First-principles data

GeHfO4 [I-4m2, No. 119] by DFT-PBE (remark: without LO-TO splitting) => highest phonon wavenumber at q = 0 (without LO–TO splitting) 725 cm-1
CO2Sn2 [I-4m2, No. 119] by PBE+D3(BJ) => lowest zone-center optical phonon frequency (negative if imaginary) 89.19 cm-1
Al3As4Bi2Ga3 [Cm, No. 8], with the lattice vectors of Al3Ga3As4Sb2 by DFT-PBE => mean distance to the closest neighbouring atom 2.503 Å, avg. NN distance at the Bi site (4 neighbors) 2.708 Å
monoclinic Fe3Se4 [C2/m, No. 12], ↑↓↑↓ spin stacking of (010) planes by DFT-r2SCAN => magnetization M 0.0 Bohr magnetons per atom [expt.: Fe3Se4 (C2/m): saturation moment per atom = 0.1671 μB (powder, experimental value quoted from Tewari 2020)]